When vaterite CaCO₃ (Ama2 model) is calculated with DFT (r2SCAN), the calculated density is 2.71 g/cm³, the energy above the convex hull of competing phases is 46 meV/atom and the E_coh is 6.03 eV atom⁻¹. Experiment gives CaCO3 (R-3c) a cohesive energy of 2849.3 kJ/mol (298.15 K, enthalpy of atomisation at 298 K). Experiment gives CaCO3 (calcite, R-3c) a density of 2.72 g/cm³ (from specific gravity). When orthorhombic PtGa₂ (Cmce) is calculated with r2SCAN+rVV10, the net magnetization is 0.00 μB/atom. When monoclinic Zn₂H₄C(CO₃)₂ (Cm) is calculated with DFT (r2SCAN), the formation enthalpy is -1.05 eV atom⁻¹. When hexagonal Ba₃Pt₄Sb₂ (P6̄2m) is calculated with r2SCAN+rVV10, the calculated density is 9.50 g/cm³, the energy above the convex hull of competing phases is 99 meV/atom, the E_coh is 4.99 eV atom⁻¹ and the N(EF) is 0.44 per eV per atom. We ran DFT (r2SCAN) on rhombohedral HfTaCN (R3m) and found that its unscreened plasma frequency ωp from the r²SCAN functional is 6.98 eV, its electrical resistivity of a square nanowire 8 nm wide at 300 K (r2SCAN) is 29.5 uOhm cm, its ρph(77 K) from Ziman's formula with r2SCAN is 3.79 uOhm cm, its phonon-limited temperature coefficient of resistivity α (r2SCAN, 300 K) is 0.393 % per K, its Drude mean free time of electrons at 300 K from the r2SCAN functional is 4.3 fs and its ratio of the resistivity along the least conductive direction to that along the most conductive is 1.69. When hexagonal Ti₂Ga₂C (P6₃/mmc) (wavelength: 532, thickness: 10) is calculated with DFT (PBEsol), the metric chroma (C*) is 3, the solar-weighted absorptance of a planar surface is 42 %, the visible light transmission (VLT) at 10 nm film thickness is 18 %, the width of the photon-energy interval showing hyperbolic behaviour is 0.00 eV and the ΔR between polarizations at 532 nm is 4 points. We ran r2SCAN+rVV10 on trigonal Nb₃TeI₇ (P3m1) (gap: G0W0, wavelength: 1064, thickness: 500) and found that its theoretical Kane energy at the minimum direct band gap is 0.06 eV. When tetragonal MgIrGa₂ (P4₂/mnm) is calculated with DFT (PBE), the average volume per atom is 18.6 Å^3/atom. We ran r2SCAN+rVV10 on cubic Cs₂NaCoCl₆ (Fm3̄m) and found that its calculated density is 3.63 g/cm³, its energy above the convex hull of competing phases is 9 meV/atom and its E_coh is 3.34 eV atom⁻¹. We ran hybrid DFT (HSE06) on cubic PbIn₂S₄ (Fd3̄m) and found that its theoretical bandgap is 1.21 eV. We ran DFT (r2SCAN) on triclinic La₂Cd₃Sn₃O₁₂ (P1) and found that its CBM effective mass is 0.31 mₑ. When rhombohedral CaPb₃I₈ (R3̄m) is calculated with r2SCAN+rVV10, the calculated density is 5.54 g/cm³, the energy above the convex hull of competing phases is 1 meV/atom and the E_coh is 2.94 eV atom⁻¹. When rhombohedral Zr₄CN₃ (R3̄m) is calculated with PBEsol with the coupling to phonons, the linear specific heat coefficient is 8.64 mJ/(mol K²). When trigonal ThCu₂P₂ (P3̄m1) is calculated with r2SCAN+rVV10, the calculated density is 7.82 g/cm³, the energy above the convex hull of competing phases is 37 meV/atom and the E_coh is 5.21 eV atom⁻¹. We ran DFT (r2SCAN) on γ-SnF₂ and found that its average volume per atom is 18.3 Å^3/atom. When SnF2 (P212121) is measured, the volume is 18.11 Å³/atom (diffraction). We ran hybrid DFT (HSE06) on rhombohedral AuCN (R3m) and found that its theoretical bandgap is 4.20 eV. When cubic Li₂IrSb (F4̄3m) is calculated with DFT (r2SCAN), the formation enthalpy is -0.48 eV atom⁻¹. When orthorhombic BaNH (Pnma) is calculated with DD-RSH-CAM with spin-orbit coupling, the offset of the lowest direct gap above the band gap calculated with DD-RSH-CAM is 0.00 eV. When KNaAl2O(BO3)2 (C2) is calculated with DFT (r2SCAN), the theoretical bandgap is 4.93 eV. When triclinic PtRhSeBr₅ (P1̄) is calculated with r2SCAN+rVV10, averaged at 300 K, the average hole effective mass is 1.99 mₑ. We ran a learned potential, which relaxed it where DFT didn't on hexagonal YIr₃BeSi (P6̄m2) and found that its relaxed volume (MLIP only) is 15.10 Å^3/atom, its formation energy ΔEf predicted by a machine-learned interatomic potential (MLIP) for its own relaxed structure is -0.840 eV atom⁻¹ and its energy relative to competing phases after MLIP-only relaxation is 25 meV/atom. We ran the Bethe-Salpeter equation (on r2SCAN's bands, from G0W0's gap) on hexagonal B₂As₄O₉ (P6₃) (gap: G0W0) and found that its theoretical first bright exciton energy (based on the G0W0 gap) is 5.05 eV. When orthorhombic GaSi₂P (Pmm2) is calculated with DFT (r2SCAN), the effective hole mass mh* along the direction of largest mass is 0.54 mₑ, the separation ΔE between the top valence band and the next lower band at the hole band edge is 0.02 eV, the smallest splitting between the lowest and next conduction bands near the conduction band minimum is 0.15 eV, the minimum energy spacing between the highest and second-highest valence bands near the band edge is 0.00 eV, the energy of the lowest opposite-spin conduction state above the conduction band minimum is 0.00 eV and the magnitude of the exchange splitting of the valence band edge is 0.00 eV. When monoclinic Na₃H(OH)₂ (Cm) is calculated with DFT (r2SCAN), the formation enthalpy is -1.13 eV atom⁻¹. We ran DFT (r2SCAN) on monoclinic NaBrO₂ (C2/c) and found that its static εr is 5.2. We ran r2SCAN+D4 on tetragonal HCl (P4/nmm) and found that its average volume per atom is 20.3 Å^3/atom. In the lab, HCl (Cmc21) shows a volume of 19.77 Å³/atom (diffraction). We ran DFT (PBEsol) on hexagonal MoNiP₂ (P6₃/mmc) and found that its spin polarization P of the electric current (P < 0 for minority spin) is 0.0 % and its plasma frequency anisotropy ωp,max/ωp,mid is 1.0. We ran r2SCAN+rVV10 on orthorhombic V₃RhH (Amm2) and found that its average volume per atom is 11.2 Å^3/atom. When Hg2GaTe3I (P1) is calculated with DD-r2SCANH with spin-orbit coupling, the Eg^dir − Eg (DD-r2SCANH) is 0.00 eV. We ran DFT (r2SCAN) on cubic LiAg₃ (Pm3̄m) and found that its average volume per atom is 16.5 Å^3/atom. We ran DFT (r2SCAN) on orthorhombic ScSbS₃ (Pnma) and found that its average volume per atom is 22.2 Å^3/atom. When LiMgRhPd (P3m1) is calculated with DFT (r2SCAN), the calculated density is 6.86 g/cm³, the energy above the convex hull of competing phases is 153 meV/atom, the E_coh is 3.52 eV atom⁻¹ and the N(EF) is 0.37 per eV per atom.